- ordered In₀.₂₅Ga₀.₅Al₀.₂₅Sb (space group Pmm2), -2.4% isotropic strain within the (001) plane: DFT-r2SCAN volume 29.7 Å³/atom
- Sb₂GeO₅ (space group Cmc2₁): MACE-MPA-0+D3(BJ) (machine-learned potential) volume 14.5 Å³/atom
- PtAgCuAl intermetallic (space group Pmmm): WC volume 14.3 Å³/atom
- FeCo₃ intermetallic (space group Pmm2): DFT-PBE volume 11.1 Å³/atom
- indium gallium aluminum nitride (InGa₂Al₃N₆) (space group P3m1), -1.6% isotropic strain within the (112̄0) plane: DFT-PBEsol volume 11.3 Å³/atom
- ordered CsSnCl₁.₅Br₁.₅ (space group Pmm2), -2.4% isotropic strain within the (001) plane: DFT-PBEsol volume 35.0 Å³/atom
- 2H delafossite CuInO₂, +2.4% isotropic strain within the (0001) plane: r²SCAN+D3(BJ) volume 14.0 Å³/atom; vs expt.: unstrained CuInO2 (R-3m): volume 13.60 Å³/atom (diffraction)
- Zn2PI (space group Cm): DFT-PBE volume 23.0 Å³/atom
- ordered Sn₀.₅Ge₀.₅Se (space group Pmc2₁), uniaxially strained by -1% along [100]: rev-vdW-DF2 volume 25.3 Å³/atom
- Li2ZrN2 (space group P-3m1): MACE-MPA-0 (machine-learned potential) volume 10.4 Å³/atom
- WReSe4 (space group P-6m2): rev-vdW-DF2 volume 20.4 Å³/atom
- δ′-LiAl₃: DFT-PBEsol volume 16.1 Å³/atom